Calculated properties

AlZn2Pt (P63/mmc) | optB86b-vdW | electronic density of states near the Fermi level (within about 0.2 eV) 0.219 states/eV per atom
ordered Ag2Te0.5S2.5 (I4/m), at 7.5 GPa | HSE06 | electronic density of states near the Fermi level (within about 0.2 eV) 0.376 states/eV per atom
Ga2Ru3B2 (Cmmm), +1.2% uniaxial deformation along [001] | r2SCAN | electronic density of states near the Fermi level (within about 0.2 eV) 0.458 states/eV per atom | E_strained − E_unstrained 1.778 meV/atom | uniaxial normal stress (compression negative) 3.476 GPa
GdScSn (I4/mmm) | PBEsol | electronic density of states near the Fermi level (within about 0.2 eV) 1.099 states/eV per atom | spin polarization near EF 4.36 % | maximum local spin moment 6.962 μ_B
Ni2ZnLu2 (Immm), -3% uniaxial deformation along [100] | HISS | electronic density of states near the Fermi level (within about 0.2 eV) 0.455 states/eV per atom | E_strained − E_unstrained 4.876 meV/atom | uniaxial normal stress (compression negative) -3.095 GPa
AlFe4Si3 (P4/mmm), biaxially strained by -2.4% in the (100) plane | r2SCAN | electronic density of states near the Fermi level (within about 0.2 eV) 0.329 states/eV per atom | E_strained − E_unstrained 22.22 meV/atom | half-trace of the in-plane stress tensor (compression negative) -14.94 GPa
CuPt3Ge6 (R-3m), lattice parameters set to Pt3CuSi6 values | r2SCAN | electronic density of states near the Fermi level (within about 0.2 eV) 0.253 states/eV per atom
AlIr2Mn (P4/mmm) | EV93 | electronic density of states near the Fermi level (within about 0.2 eV) 0.442 states/eV per atom | average Fermi velocity 2.899 10⁵ m/s | spin polarization near EF 98.76 % | maximum local spin moment 3.429 μ_B
Al3RhMg2 (R-3m), at 20 GPa | r2SCAN+SOC | electronic density of states near the Fermi level (within about 0.2 eV) 0.274 states/eV per atom
MnBa2TeO6 (P4/mmm) | HSE06 | electronic density of states near the Fermi level (within about 0.2 eV) 0.088 states/eV per atom | spin polarization near EF 41.73 % | maximum local spin moment 3.874 μ_B [experiment: MnBa2TeO6 (Fm-3m): ordered moment = 4.34 μB (for Mn, 2.1 K, neutron powder diffraction)]
Al3Pd2RhY2La (Amm2), +3% strain along [001], no Poisson relaxation | OFR2 | electronic density of states near the Fermi level (within about 0.2 eV) 0.732 states/eV per atom
Hf3RuRh2 (P4/mmm), at 8 GPa | mBEEF | electronic density of states near the Fermi level (within about 0.2 eV) 0.690 states/eV per atom
AuPdSb4 (P4/mmm) | PBEsol | electronic density of states near the Fermi level (within about 0.2 eV) 0.347 states/eV per atom | G_Hill 15.82 GPa | Young's modulus (Voigt–Reuss–Hill average) 44.88 GPa | second-order elastic constant C11 111.1 GPa | second-order elastic constant C12 89.68 GPa | second-order elastic constant C13 73.94 GPa
Al2Cu2AgRh3 (Pmmm), +1.6% uniaxial deformation along [010] | r2SCAN+SOC | electronic density of states near the Fermi level (within about 0.2 eV) 0.360 states/eV per atom | E_strained − E_unstrained 2.496 meV/atom | uniaxial normal stress (compression negative) 3.651 GPa
Ru3Ta (Pm-3m) | HISS | electronic density of states near the Fermi level (within about 0.2 eV) 0.840 states/eV per atom | average Fermi velocity 6.246 10⁵ m/s | G_Hill 126.5 GPa | Young's modulus (Voigt–Reuss–Hill average) 336.4 GPa | second-order elastic constant C11 412.6 GPa | second-order elastic constant C12 286.6 GPa
Co3Cu (P-6m2), +0.8% biaxial strain in the (0001) plane | LDA | electronic density of states near the Fermi level (within about 0.2 eV) 0.997 states/eV per atom | average Fermi velocity 2.721 10⁵ m/s | spin polarization near EF -60.78 % | maximum local spin moment 1.563 μ_B
Co2MgSi (Fm-3m) | WC | electronic density of states near the Fermi level (within about 0.2 eV) 0.542 states/eV per atom | average Fermi velocity 2.738 10⁵ m/s
Pb3Ge6C (R3m), on the lattice of Sn3Ge6C | EV93 | electronic density of states near the Fermi level (within about 0.2 eV) 0.310 states/eV per atom
CuRu2Ti3 (P4/mmm), +2.4% uniaxial deformation along [001] | LDA (VWN) | electronic density of states near the Fermi level (within about 0.2 eV) 0.717 states/eV per atom
Mo2VTi2 (R-3m), at 6 GPa | HSE12s | electronic density of states near the Fermi level (within about 0.2 eV) 0.987 states/eV per atom
Cu8Ge (I4/mmm) | AM05 | electronic density of states near the Fermi level (within about 0.2 eV) 0.263 states/eV per atom
SnMgLi2 (F-43m) | PBEsol | electronic density of states near the Fermi level (within about 0.2 eV) 0.082 states/eV per atom
Hg2SnMg2S5 (R3m), at 12 GPa | PBEsol | electronic density of states near the Fermi level (within about 0.2 eV) 0.136 states/eV per atom
Fe3SnGe (R-3m), spins parallel | AM05 | electronic density of states near the Fermi level (within about 0.2 eV) 0.617 states/eV per atom | spin polarization near EF 1.09 % | maximum local spin moment 1.946 μ_B
Ru2Si (P-62m) | PBEsol | electronic density of states near the Fermi level (within about 0.2 eV) 1.266 states/eV per atom
HfIr (P4/mmm), on the lattice of NbIr | LDA | electronic density of states near the Fermi level (within about 0.2 eV) 0.794 states/eV per atom | average Fermi velocity 6.429 10⁵ m/s | G_Hill 65.01 GPa | Young's modulus (Voigt–Reuss–Hill average) 182.8 GPa | second-order elastic constant C11 483.6 GPa | second-order elastic constant C12 175.2 GPa
ZrSnS2Se2, free-standing 2D crystal, lattice parameters set to SnGeS2Se2 values | PBEsol | electronic density of states near the Fermi level (within about 0.2 eV) 0.151 states/eV per atom
Hg2Mg2S3Te (Pmmm) | PBEsol | electronic density of states near the Fermi level (within about 0.2 eV) 0.196 states/eV per atom
LuCaSi2 (Amm2) | r2SCAN+D3(BJ) | electronic density of states near the Fermi level (within about 0.2 eV) 0.476 states/eV per atom | average Fermi velocity 4.279 10⁵ m/s
Sr2IrPt3In4 (P-4m2), at 3 GPa | PBEsol | electronic density of states near the Fermi level (within about 0.2 eV) 0.500 states/eV per atom
Ru5Mn (Amm2) | PBEsol | electronic density of states near the Fermi level (within about 0.2 eV) 0.901 states/eV per atom
Ti7Co (Im-3m) | HSE06 | electronic density of states near the Fermi level (within about 0.2 eV) 1.450 states/eV per atom